DFT results

We ran r2SCAN on Bi2O3 (P3_221) and found that its bulk elastic modulus is 17 GPa. In the lab, Bi2O3 (alpha, monoclinic, P21/c) shows a bulk modulus of 85.4 GPa (powder, 300 K, high-pressure synchrotron XRD).
We ran r2SCAN on the (100) surface of Ag3VO4 (Pmn21) and found that its surface energy γ is 0.43 J m⁻².
We ran PBEsol+U+V (U and V by linear response) on CuZnO2 (C2/m) (element: Cu) and found that its largest atomic magnetic moment from PBEsol+U+V is 0.67 μ_B.
When BiNi2O6Ti (Pnma) is calculated with r2SCAN+U+rVV10, the maximum magnetic moment on an individual atom is 1.64 μ_B, the spontaneous magnetization is 0.00 T and the energy advantage of parallel spin alignment over the best alternative arrangement is -1 meV per magnetic atom.
We ran r2SCAN on Ba2CrO6Ru (P-3m1) and found that its formation energy is -2.41 eV atom⁻¹.
We ran r2SCAN+rVV10 on BiO5Sc2 (P2_1/c) and found that its V/N is 12.6 Å^3/atom.
When Na2AgO2 (Immm) is calculated with r2SCAN, the maximum magnetic moment on an individual atom is 0.37 μ_B, the spontaneous magnetization is 0.00 T and the energy advantage of parallel spin alignment over the best alternative arrangement is -15 meV per magnetic atom.
We ran r2SCAN on Zn3CoTaN4 (P21/c) and found that its V/N is 12.6 Å^3/atom.
We ran r2SCAN on C7Hf8N4Ta4 (P3m1) and found that its calculated band gap is 0.00 eV.
When Ca5La2Mn8O24 (Pm) is calculated with r2SCAN+U, the V/N is 10.7 Å^3/atom.
We ran r2SCAN on GeNb8 (Fmmm) and found that its V/N is 17.7 Å^3/atom.
We ran r2SCAN+U+rVV10 on FeHO2 (Cm) and found that its shear modulus G is 25 GPa and its Young's modulus of elasticity is 69 GPa.
When ordered Ta0.25Nb0.75BeB (P-6m2) is calculated with r2SCAN, Reuss's bound at 300 K, the r2SCAN Reuss-averaged bulk modulus at 300 K is 231.3 GPa.
We ran PBEsol on Al2B6Cr4NiTc2 (Cmmm) and found that its shear modulus G is 159 GPa and its Young's modulus of elasticity is 396 GPa.
When Fe5Sc3V (C2/c) is calculated with r2SCAN, the V/N is 15.1 Å^3/atom.
We ran r2SCAN+DMFT at 600 K with a fixed double counting, paramagnetic on Mn2Al9 (Cmcm) and found that its E_g (DMFT, paramagnetic) is 0.0 eV, its maximum DMFT instantaneous local moment √⟨m_z²⟩ is 2.37 μ_B and its long-lived local magnetic moment (DMFT) is 1.64 μ_B.